DFT results

When Al2Cu (space group I4/mmm) is calculated with DFT (PBEsol), the longitudinal acoustic velocity (polycrystalline average) is 5.418 km s⁻¹, the polycrystalline transverse sound velocity is 2.188 km s⁻¹ and the elastic Debye temperature θ_D is 304.1 K. In the lab, Al2Cu (I4/mcm) shows a Debye temperature of 402 K (single crystal, from elastic constants, pulse-echo-overlap elastic constants at 4.2 K).
We ran HSE06 hybrid DFT on Nb3Ru3Ga2 (space group R3m) and found that its electronic density of states near the Fermi level (within about 0.2 eV) is 0.480 states/eV per atom.